Computed values

crystal	space group	system	theory	result	expt.
9R-ZnS	R3m, #160	-	DFT (PBEsol)	elastic stiffness constant C33 148.0 GPa; elastic stiffness constant C44 29.08 GPa; isotropic Poisson ratio (VRH) 0.310; longitudinal acoustic velocity (polycrystalline average) 5.438 km s⁻¹; transverse sound velocity vt of the polycrystalline aggregate 2.855 km s⁻¹; Debye temperature derived from elastic moduli 354.9 K	ZnS (F-43m): transverse speed of sound = 2.776 km/s (295 K, Voigt-Reuss-Hill average of measured elastic constants); ZnS (phase not stated): Poisson's ratio = 0.29 (CVD), Debye temperature = 315 K (calorimetric, low-temperature limit); ZnS (sphalerite, F-43m): longitudinal speed of sound = 5.31 km/s (mean value for mineral)
BaRuAs	P4/nmm, #129	-	rVV10	elastic stiffness constant C33 29.51 GPa; elastic stiffness constant C44 9.16 GPa; isotropic Poisson ratio (VRH) 0.243; longitudinal acoustic velocity (polycrystalline average) 3.097 km s⁻¹; transverse sound velocity vt of the polycrystalline aggregate 1.806 km s⁻¹; Debye temperature derived from elastic moduli 194.6 K	-
Al₅PtPd₂	I4/mmm, #139	-	HSE06 hybrid DFT	elastic stiffness constant C33 158.3 GPa; elastic stiffness constant C44 68.97 GPa; isotropic Poisson ratio (VRH) 0.336; longitudinal acoustic velocity (polycrystalline average) 5.333 km s⁻¹; transverse sound velocity vt of the polycrystalline aggregate 2.648 km s⁻¹; Debye temperature derived from elastic moduli 362.4 K	-
Sc₂FeAl₄Ga₂	I4/mmm, #139	in the unit cell of Sc₂FeAl₄Si₂	r2SCAN meta-GGA	elastic stiffness constant C33 216.6 GPa; elastic stiffness constant C44 43.17 GPa; isotropic Poisson ratio (VRH) 0.272; longitudinal acoustic velocity (polycrystalline average) 6.590 km s⁻¹; transverse sound velocity vt of the polycrystalline aggregate 3.687 km s⁻¹; Debye temperature derived from elastic moduli 479.4 K	-
BaIrRhP₂	I4̄m2, #119	-	r2SCAN meta-GGA	elastic stiffness constant C33 129.7 GPa; elastic stiffness constant C44 34.13 GPa; isotropic Poisson ratio (VRH) 0.275; longitudinal acoustic velocity (polycrystalline average) 4.633 km s⁻¹; transverse sound velocity vt of the polycrystalline aggregate 2.580 km s⁻¹; Debye temperature derived from elastic moduli 315.6 K	-
ordered Mg₀.₂Cd₀.₈S₀.₆Se₀.₄	R3m, #160	-	DFT (PBEsol)	elastic stiffness constant C33 89.73 GPa; elastic stiffness constant C44 14.37 GPa; isotropic Poisson ratio (VRH) 0.365; longitudinal acoustic velocity (polycrystalline average) 4.072 km s⁻¹; transverse sound velocity vt of the polycrystalline aggregate 1.877 km s⁻¹; Debye temperature derived from elastic moduli 213.7 K	-
Sc₄PtNi₂Sn	R3̄m, #166	in the unit cell of Sc₄PtNi₂Ga	DFT (PBEsol)	elastic stiffness constant C33 218.9 GPa; elastic stiffness constant C44 35.14 GPa; isotropic Poisson ratio (VRH) 0.373; longitudinal acoustic velocity (polycrystalline average) 5.030 km s⁻¹; transverse sound velocity vt of the polycrystalline aggregate 2.264 km s⁻¹; Debye temperature derived from elastic moduli 298.2 K	-
Ta₃TiCr₂Pt₂	I4mm, #107	-	DFT (PBEsol)	elastic stiffness constant C33 304.9 GPa; elastic stiffness constant C44 65.43 GPa; isotropic Poisson ratio (VRH) 0.381; longitudinal acoustic velocity (polycrystalline average) 4.619 km s⁻¹; transverse sound velocity vt of the polycrystalline aggregate 2.026 km s⁻¹; Debye temperature derived from elastic moduli 275.4 K	-
ordered Cs₀.₂₅Rb₀.₇₅GdTe₂	R3̄m, #166	-	r2SCAN meta-GGA	elastic stiffness constant C33 49.21 GPa; elastic stiffness constant C44 18.95 GPa; maximum spin magnetic moment on a single atom 7.060 μ_B; isotropic Poisson ratio (VRH) 0.251; longitudinal acoustic velocity (polycrystalline average) 3.084 km s⁻¹; transverse sound velocity vt of the polycrystalline aggregate 1.779 km s⁻¹	-
RbNiO₆I	P312, #149	in the unit cell of KNiO₆I	r2SCAN meta-GGA	elastic stiffness constant C33 87.87 GPa; elastic stiffness constant C44 28.01 GPa; isotropic Poisson ratio (VRH) 0.300; longitudinal acoustic velocity (polycrystalline average) 5.361 km s⁻¹; transverse sound velocity vt of the polycrystalline aggregate 2.866 km s⁻¹; Debye temperature derived from elastic moduli 392.4 K	-
AgTi₄	R3̄m, #166	-	DFT (PBEsol)	elastic stiffness constant C33 214.1 GPa; elastic stiffness constant C44 32.02 GPa; isotropic Poisson ratio (VRH) 0.380; longitudinal acoustic velocity (polycrystalline average) 5.101 km s⁻¹; transverse sound velocity vt of the polycrystalline aggregate 2.244 km s⁻¹; Debye temperature derived from elastic moduli 295.2 K	-
Cr₄Zn₂CN	P3̄m1, #164	-	DFT (PBEsol)	elastic stiffness constant C33 326.1 GPa; elastic stiffness constant C44 122.8 GPa; isotropic Poisson ratio (VRH) 0.242; longitudinal acoustic velocity (polycrystalline average) 7.029 km s⁻¹; transverse sound velocity vt of the polycrystalline aggregate 4.099 km s⁻¹; Debye temperature derived from elastic moduli 615.6 K	-